Calculated properties

SrTiO3 (space group R3c) by rigid-ion Morse (force field) (remark: doubtful) -> atomic volume 12.1 Å^3/atom [experiment: SrTiO3 (Pm-3m): volume 11.85 Å³/atom (diffraction)]
Ti3Sb (space group Pm-3m) by HISS -> computed bandgap energy 0.00 eV [experiment: Ti3Sb (A15, Pm-3n): band gap 0 eV (a metal, no gap)]
Cs2MgSe6Y2Zn (space group No. 38) by DFT-PBEsol -> E_form -1.50 eV atom⁻¹
F2IK (space group No. 194) by DFT-r2SCAN -> atomic volume 25.8 Å^3/atom
HISSr (space group No. 186) by HLE16 -> electron effective mass 1.05 m0
Pb4SnS5 (lead tin sulfide) (space group No. 12) by vdW-DF3-opt2 -> computed lowest direct bandgap 0.170 eV
CaTiO3 (space group R3c) by DFT-PBEsol -> atomic volume 11.2 Å^3/atom [experiment: CaTiO3 (Pnma): volume 11.18 Å³/atom (diffraction)]
CHf3N3Ta (space group No. 71) by DFT-HSE06 -> average DOS within approximately ±0.2 eV of the Fermi level 0.238 states/eV per atom